Calculated properties

[PBEsol] rhombohedral HfSiC2 [R3m, #160]: formation enthalpy = 0.0 eV/atom
[PBE] orthorhombic Ti4HfC2N3 [Imm2, #44], -2% biaxial strain in the (001) plane: maximum distance from Ti to its first-shell neighbors = 2.244 Å, out-of-plane strain ε_⊥ for the (001) orientation = 1.156 %
[PBE] trigonal Nb2Ti4CN [P-3m1, #164]: DOS near E_F (about ±0.2 eV) = 0.997 states/eV per atom
[GFN1-xTB (tight binding)] orthorhombic Ge2Si [Imm2, #44], at 2 GPa (remark: doubtful: the gap is so narrow that the bands may be inverted): conduction-band effective mass = 0.28 m_e
[HSE06@PBE] monoclinic AlGaIn2S6 [Cm, #8], +3% biaxial strain in the (010) plane, other dimensions held: computed smallest valence-to-conduction band gap at the same k-point = 2.382 eV
[optB88-vdW] hexagonal AuC6 [P6/mmm, #191], at 12 GPa: volume = 11 Å³ per atom
[r2SCAN] orthorhombic Mn2Nb2TaSc [Imm2, #44], -3% biaxial strain in the (001) plane: DOS near E_F (about ±0.2 eV) = 0.619 states/eV per atom
[PBE] tetragonal Co4PdSi10 [I4/mmm, #139]: DOS near E_F (about ±0.4 eV) = 0.294 states/eV per atom
[PBE] trigonal MoWN2 [P-3m1, #164], -4.5% uniaxial strain along [1-100]: volume = 10 Å³ per atom
[PBE] orthorhombic GeSc2SeTe3 [Imm2, #44]: lattice parameter a = 5.810 Å, b-axis lattice constant = 5.888 Å, c lattice constant = 11.50 Å, mass per unit volume = 5.270 g/cm^3, average distance from each atom to its closest neighbor = 2.780 Å, minimum first-shell distance around Se = 2.578 Å
[RPBE] MnBi [P63/mmc], no spin: DOS near E_F (about ±0.4 eV) = 1.235 states/eV per atom
[GFN1-xTB (tight binding)] cubic SnSi3C4 [P-43m, #215], +1% biaxial strain in the (111) plane (remark: doubtful): hole conductivity effective mass (directional harmonic mean) = 1.103 m_e
[r²SCAN+rVV10] orthorhombic Mo2STe3 [Imm2, #44], +0.5% biaxial strain in the (010) plane: maximum distance from Te to its first-shell neighbors = 2.742 Å, out-of-plane strain ε_⊥ for the (010) orientation = -0.272 %
[PBE] NbP [Fm-3m] (remark: doubtful): mean Fermi velocity ⟨v_F⟩ = 6.036 10⁵ m/s
[PBEsol] WC-type TaN: DOS near E_F (about ±0.2 eV) = 0.036 states/eV per atom
[CHGNet 0.3.0 (machine-learned potential)] orthorhombic ScLaO3: volume = 14 Å³ per atom; vs observed: volume = 13.31 Å³/atom (diffraction)